1. SnF4 in #139: r2SCAN0 ΔHf -2.68 eV/atom; vs experimental value: formation enthalpy -1188 kJ/mol (298.15 K)
2. c-BAs: revPBE calculated smallest valence-to-conduction band separation at the same k-point 3.24 eV; vs experimental value: smallest direct gap 4.12 eV (298 K, ellipsometry)
3. Re2P in #62: B3LYP mean atomic volume 14.1 Å³/atom; vs experimental value: volume 13.62 Å³/atom (diffraction)
4. Ta4AlC3 MAX phase: vdW-DF2 ΔHf -0.38 eV/atom